Calculated properties

GaAlBAs3 (P3m1); DFT (PBE); elastic constant C33: 182.6 GPa; elastic constant C44: 43.77 GPa; Poisson's ratio (Hill average): 0.234; Vickers hardness (empirical estimate): 7.329 GPa; longitudinal speed of sound in a polycrystal: 5.557 km/s; transverse speed of sound in a polycrystal: 3.276 km/s
MgCdS2 (P3m1); DFT (PBEsol); elastic constant C33: 82.12 GPa; elastic constant C44: 14.75 GPa
rhombohedral CdZnO2 (No. 160); r2SCAN meta-GGA; elastic constant C33: 221.1 GPa; elastic constant C44: 15.88 GPa; Poisson's ratio (Hill average): 0.408; longitudinal speed of sound in a polycrystal: 4.927 km/s; transverse speed of sound in a polycrystal: 1.944 km/s; elastic Debye temperature: 272.8 K
ScInAl2O6 (R3); DFT (PBEsol); elastic constant C33: 308.9 GPa; elastic constant C44: 92.92 GPa; Poisson's ratio (Hill average): 0.294; longitudinal speed of sound in a polycrystal: 8.206 km/s; transverse speed of sound in a polycrystal: 4.433 km/s; elastic Debye temperature: 676.8 K
tetragonal Mg3ZnO4 (No. 123); r2SCAN meta-GGA; elastic constant C33: 303.9 GPa; elastic constant C44: 138.8 GPa; Poisson's ratio (Hill average): 0.224; longitudinal speed of sound in a polycrystal: 8.645 km/s; transverse speed of sound in a polycrystal: 5.159 km/s; elastic Debye temperature: 806.1 K
rhombohedral Pb2SSe (No. 166); DFT (PBE); elastic constant C33: 74.15 GPa; elastic constant C44: 41.26 GPa; Poisson's ratio (Hill average): 0.259; longitudinal speed of sound in a polycrystal: 3.386 km/s; transverse speed of sound in a polycrystal: 1.931 km/s; elastic Debye temperature: 209.1 K
ZrO2 (P42/nmc); DFT (PBEsol); elastic constant C33: 307.0 GPa; elastic constant C44: 31.65 GPa; Poisson's ratio (Hill average): 0.326 [observed: Poisson's ratio = 0.31 (298 K, partially stabilised with 3 mol% Y2O3)]
trigonal InAlN2 (No. 156); r2SCAN meta-GGA; elastic constant C33: 351.3 GPa; elastic constant C44: 67.32 GPa; Poisson's ratio (Hill average): 0.291; Vickers hardness (empirical estimate): 12.37 GPa; longitudinal speed of sound in a polycrystal: 7.141 km/s; transverse speed of sound in a polycrystal: 3.876 km/s
tetragonal CdAlS2F (No. 123), constrained to the PbAlS2F lattice; DFT (PBEsol); elastic constant C33: 167.8 GPa; elastic constant C44: 23.19 GPa
tetragonal BaSnO2S (No. 123); DFT (PBE); elastic constant C33: 149.8 GPa; elastic constant C44: 39.37 GPa; Poisson's ratio (Hill average): 0.233; longitudinal speed of sound in a polycrystal: 5.320 km/s; transverse speed of sound in a polycrystal: 3.139 km/s; elastic Debye temperature: 391.6 K
rhombohedral Mg2AsBr (No. 160); PBE+D3(BJ); elastic constant C33: 32.65 GPa; elastic constant C44: 8.45 GPa; Poisson's ratio (Hill average): 0.343; longitudinal speed of sound in a polycrystal: 3.796 km/s; transverse speed of sound in a polycrystal: 1.854 km/s; elastic Debye temperature: 204.4 K
hexagonal TaP (No. 187); r2SCAN meta-GGA; elastic constant C33: 448.4 GPa; elastic constant C44: 202.7 GPa; Poisson's ratio (Hill average): 0.241; longitudinal speed of sound in a polycrystal: 5.900 km/s; transverse speed of sound in a polycrystal: 3.446 km/s; elastic Debye temperature: 453.4 K
ZrNbB4 (P6/mmm), on the lattice of TiNbB4; DFT (PBEsol); elastic constant C33: 641.4 GPa; elastic constant C44: 350.1 GPa; Poisson's ratio (Hill average): 0.198; longitudinal speed of sound in a polycrystal: 10.41 km/s; transverse speed of sound in a polycrystal: 6.392 km/s; elastic Debye temperature: 1020 K
tetragonal TaWCo6 (No. 123); DFT (PBEsol); elastic constant C33: 448.1 GPa; elastic constant C44: 198.8 GPa; Poisson's ratio (Hill average): 0.265; longitudinal speed of sound in a polycrystal: 6.211 km/s; transverse speed of sound in a polycrystal: 3.512 km/s; elastic Debye temperature: 517.4 K
hexagonal HgZnTe2 (No. 186); r2SCAN meta-GGA; elastic constant C33: 82.70 GPa; elastic constant C44: 15.84 GPa; Poisson's ratio (Hill average): 0.320; longitudinal speed of sound in a polycrystal: 3.164 km/s; transverse speed of sound in a polycrystal: 1.629 km/s; elastic Debye temperature: 171.2 K
hexagonal WSSe (No. 187); rev-vdW-DF2; elastic constant C33: 51.02 GPa; elastic constant C44: 15.45 GPa; Poisson's ratio (Hill average): 0.213
hexagonal NbWMo2S8 (No. 187); GFN1-xTB (tight binding) (remark: doubtful: it relaxed to a cell whose proportions differ from the given one's by over 8%); elastic constant C33: 90.33 GPa; elastic constant C44: 3.81 GPa; Poisson's ratio (Hill average): 0.328
TlInSe2 (I4/mcm); DFT (PBE); elastic constant C33: 68.65 GPa; elastic constant C44: 8.20 GPa; Poisson's ratio (Hill average): 0.296; longitudinal speed of sound in a polycrystal: 2.373 km/s; transverse speed of sound in a polycrystal: 1.277 km/s; elastic Debye temperature: 136.5 K [observed: C33 = 83.54 GPa (single crystal, ultrasonic pulse-echo overlap), C44 = 11.88 GPa (single crystal, ultrasonic pulse-echo overlap)]
Janus SnSSe; rev-vdW-DF2; elastic constant C33: 29.10 GPa; elastic constant C44: 10.63 GPa
KSbS2 (R-3m); DFT-LDA; elastic constant C33: 78.24 GPa; elastic constant C44: 34.93 GPa; Poisson's ratio (Hill average): 0.269; longitudinal speed of sound in a polycrystal: 4.835 km/s; transverse speed of sound in a polycrystal: 2.719 km/s; elastic Debye temperature: 309.0 K
wurtzite ZnS, initial structure: wurtzite; DFT (PBEsol); elastic constant C33: 172.7 GPa; elastic constant C44: 30.09 GPa [observed: C33 = 140.8 GPa, C44 = 29 GPa (single crystal, ultrasonic)]
trigonal CdHgTe2 (No. 156); PW91; elastic constant C33: 63.07 GPa; elastic constant C44: 11.14 GPa; Poisson's ratio (Hill average): 0.344; longitudinal speed of sound in a polycrystal: 2.933 km/s; transverse speed of sound in a polycrystal: 1.429 km/s; elastic Debye temperature: 145.2 K
tetragonal BaCaHf2O6 (No. 123); DFT (PBEsol); elastic constant C33: 357.3 GPa; elastic constant C44: 61.29 GPa; Poisson's ratio (Hill average): 0.275; longitudinal speed of sound in a polycrystal: 6.220 km/s; transverse speed of sound in a polycrystal: 3.468 km/s; elastic Debye temperature: 477.7 K
trigonal In4TeSe2S (No. 156); PBE+D3(BJ); elastic constant C33: 34.70 GPa; elastic constant C44: 7.16 GPa